First-principles data

When HfZrTiSe6 (R3) is calculated with PBE+D3(BJ), the V/N is 23 Å³/atom.
We ran HSE06@PBE on K2S7Sb4 (C2/c, no. 15) and found that its calculated electronic band gap is 2.2 eV.
We ran DFT (PBEsol) on θ-CuGa2 (P4/mmm, no. 123) and found that its V/N is 16 Å³/atom. In experiments on it, the volume is 15.59 Å³/atom (diffraction).
When Cu3GeO4 (Cm, no. 8) is calculated with rev-vdW-DF2, the density is 6.086 g/cm³, the mean nearest-neighbour distance is 1.936 Å, the cell parameter a is 5.371 Å, the unit-cell parameter b is 3.916 Å, the unit-cell edge length c is 8.892 Å and the interaxial angle β in the conventional cell is 107.3 degrees.
We ran DFT (PBEsol) on 4H-zinc sulphide (+0.8% equibiaxial strain in (0001)) (remark: without LO-TO splitting) and found that its top zone-centre optical mode is 334 cm⁻¹. In the lab, unstrained ZnS (F-43m) shows a highest zone-centre phonon of 277.5 cm⁻¹ (16 K, Raman scattering).
When AlLa2O6Sc (R-3, no. 148) is calculated with DFT (PBEsol), the V/N is 12 Å³/atom.
When O6PbSnTi2 (P4/mmm, no. 123) (at 3 gigapascals) is calculated with DFT (PBE), the V/N is 12 Å³/atom.
When MgCdSn2O4 (Pm) is calculated with PBE+D3(BJ), the formation energy per atom is -1.5 eV atom⁻¹.
When Zn2SSe (Pmn21) is calculated with revPBE (remark: without LO-TO splitting), the top zone-centre optical mode is 290 cm⁻¹.
When HfN2W (P3m1, no. 156) is calculated with r2SCAN meta-GGA, the cell parameter a is 3.155 Å, the unit-cell edge length c is 6.082 Å, the density is 12.36 g/cm³ and the mean nearest-neighbour distance is 2.003 Å.
We ran rev-vdW-DF2 on GaGe2S5Sb (P3m1, no. 156) and found that its density is 4.423 g/cm³, its mean nearest-neighbour distance is 2.607 Å, its cell parameter a is 3.767 Å, its unit-cell edge length c is 15.19 Å and its average distance from the S site to its first coordination shell is 2.675 Å.
When FeGe4Mn (I422, no. 97) is calculated with r2SCAN meta-GGA (remark: doubtful: it includes the strain energy of another functional's geometry), the formation energy per atom is 0.1 eV atom⁻¹.
We ran DFT (PBEsol) on Ba2NbO6Ti (P4/mmm, no. 123) and found that its formation energy per atom is -3.2 eV atom⁻¹.
When Tl2InBr3 (Cmmm) is calculated with PET-MAD-S 1.6 (machine-learned potential) (remark: without LO-TO splitting), the top zone-centre optical mode is 76 cm⁻¹.
We ran DFT (PBE) on Li3Ti2Zn3 (P4mm) (on the lattice of Li3Mn2Zn3) and found that its net magnetic moment μ is 0.1 μB per atom.
We ran DFT (PBEsol) on PbGe4 (I-4m2) (+3.6% biaxial strain in the (001) plane, other dimensions held) and found that its calculated electronic band gap is 0.0 eV.